DFT results

Within r2SCAN+rVV10, Tl₃SbO₃ (P2₁/c) is found to have a volume per atom of 21.7 Å³ per atom.

Within HSE06+D3, YSI (Pmmn) is found to have a volume per atom of 32.1 Å³ per atom.

Na2HfCl6 (P21/c) was studied in r2SCAN+rVV10, where its volume per atom equals 24.2 Å³ per atom.

Within r2SCAN, Pd₃In₅ (R3̄m) is found to have a volume per atom of 20.7 Å³ per atom.

ZrGeTe (P4/nmm) was studied in r2SCAN+rVV10, where its volume per atom equals 22.8 Å³ per atom. When it is measured, the volume is 21.42 Å³/atom (diffraction).

LaZnSn (P63/mmc) was studied in PBEsol, where its volume per atom equals 25.3 Å³ per atom.

NiRhIr2 (P4/nmm) was studied in r2SCAN, where its volume per atom equals 13.3 Å³ per atom.

B2 FeRh was studied in r2SCAN+rVV10, where its volume per atom equals 13.3 Å³ per atom. Experiment gives it a volume of 13.41 Å³/atom (diffraction).